Q: What does optB88-vdW give for NaMn2InTe4 (space group I-42m)?
A: The volume is 34 Å³ per atom.

Q: What does DFT (PBEsol) give for Sn3STe2 (space group I4/mmm)?
A: The volume is 29 Å³ per atom.

Q: What does PBE+U give for MnPbO4 (space group Cmmm)?
A: The volume is 12 Å³ per atom.

Q: What does PET-MAD-S 1.6 (machine-learned potential) give for PbSiGe2 (space group P-4m2) (uniaxial [110] strain of +1%)?
A: The volume is 26 Å³ per atom.

Q: What does DFT (PBE) give for 2H-gallium(III) antimonide (under 0.5 GPa)?
A: The volume is 30 Å³ per atom.

Task: estimate the MACE-MPA-0 (machine-learned potential) result for Pb2LaNbO6 (space group C2/m) (+0.5% biaxial strain in the (010) plane).
Answer: volume 16 Å³ per atom

As measured, unstrained AlCu (C2/m) has a volume of 14.03 Å³/atom (diffraction).
Q: What does PET-MAD-S 1.6 (machine-learned potential) give for AlCu (space group P-6m2) (+2% uniaxial strain along [1-100])?
A: The volume is 13 Å³ per atom.

Q: What does PET-OMAD-S (machine-learned potential) give for ordered Hf0.6Zr0.4N (space group Immm) (-1% (100) biaxial strain)?
A: The volume is 11 Å³ per atom.

Task: estimate the DFT (PBEsol) result for GeBiSbSe4 (space group I-4m2) (at 3 GPa).
Answer: volume 25 Å³ per atom

Q: What does PET-OMat-S (machine-learned potential) give for Nb2GaCo3 (space group P6_3/mmc)?
A: The volume is 13 Å³ per atom.

Q: What does PET-MAD-S 1.6 (machine-learned potential) give for YSc4N5 (space group I4/m) (+1% biaxial strain in the (110) plane)?
A: The volume is 12 Å³ per atom.

Task: estimate the MACE-MPA-0 (machine-learned potential) result for K2NiF4-type Ba2RuO4 (space group I4/mmm) (+2% uniaxial strain along [100]).
Answer: volume 16 Å³ per atom

Task: estimate the PBE+D3(BJ) result for ordered MoS1.5Se0.5 (space group P3m1).
Answer: volume 18 Å³ per atom

Measurements on SiC (F-43m) at ambient pressure find a volume of 10.35 Å³/atom (diffraction).
Task: estimate the GFN1-xTB (tight binding) result for 3C-SiC (space group F-43m) (at 2.5 GPa).
Answer: volume 11 Å³ per atom

Q: What does DFT (PBEsol) give for Li2SrTaNbO7 (space group I4mm) (uniaxial [001] strain of -3%)?
A: The volume is 11 Å³ per atom.

As measured, unstrained LaNiBN (P4/nmm) has a volume of 13.29 Å³/atom (diffraction).
Q: What does DFT (PBE) give for LaNiBN (space group P4/nmm) (+3% biaxial strain in the (100) plane)?
A: The volume is 13 Å³ per atom.

Task: estimate the DFT (PBEsol) result for zinc blende Si0.5Ge0.5.
Answer: volume 21 Å³ per atom

Task: estimate the r2SCAN meta-GGA result for Na4TiP2O9 (space group Cmme) (uniaxial [001] strain of +1%).
Answer: volume 13 Å³ per atom

Q: What does SevenNet-l3i5 (machine-learned potential) give for InScO3 (space group Pm-3m)?
A: The volume is 13 Å³ per atom.

Task: estimate the PBE+U result for Mn3VGeO7 (space group P6_3).
Answer: volume 12 Å³ per atom

Q: What does DFT (PBEsol) give for Li2VSe2 (space group P-4m2) (ferromagnetic (100) sheets with alternating magnetization)?
A: The volume is 20 Å³ per atom.

Task: estimate the GFN1-xTB (tight binding) result for RuCo2NiSi8 (space group R3m) (-3% uniaxial strain along [1-100]).
Answer: volume 15 Å³ per atom

Task: estimate the DFT (PBEsol) result for In5AlP6 (space group P-4m2).
Answer: volume 24 Å³ per atom

Q: What does MACE-MPA-0 (machine-learned potential) give for PdPtSn2 (space group Pmn21)?
A: The volume is 20 Å³ per atom.

Experiment gives HfO2 (P21/c) a volume of 11.53 Å³/atom (diffraction).
Q: What does DFT (PBE) give for monoclinic hafnium(IV) oxide (space group P2_1/c)?
A: The volume is 12 Å³ per atom.

Task: estimate the DFT (PBE) result for Ba2RuVO6 (space group P4/mmm) (uniaxial [110] strain of +1%).
Answer: volume 13 Å³ per atom

Task: estimate the PBE+D3(BJ) result for TiAsCl (space group P3m1).
Answer: volume 20 Å³ per atom

Task: estimate the PET-OMat-S (machine-learned potential) result for PbSi7C8 (space group P3m1).
Answer: volume 11 Å³ per atom

Q: What does RPBE give for SnZnTe2 (space group R-3m)?
A: The volume is 29 Å³ per atom.

Q: What does PET-OMAD-S (machine-learned potential) give for NbAlN2 (space group P3m1)?
A: The volume is 12 Å³ per atom.

Task: estimate the DFT-LDA result for RbLiPb2Cl6 (space group P4/mmm).
Answer: volume 33 Å³ per atom

When Sb (Pm-3m) is measured, the volume is 31.55 Å³/atom (diffraction).
Task: estimate the DFT (PBEsol) result for Sb (space group Pm-3m).
Answer: volume 29 Å³ per atom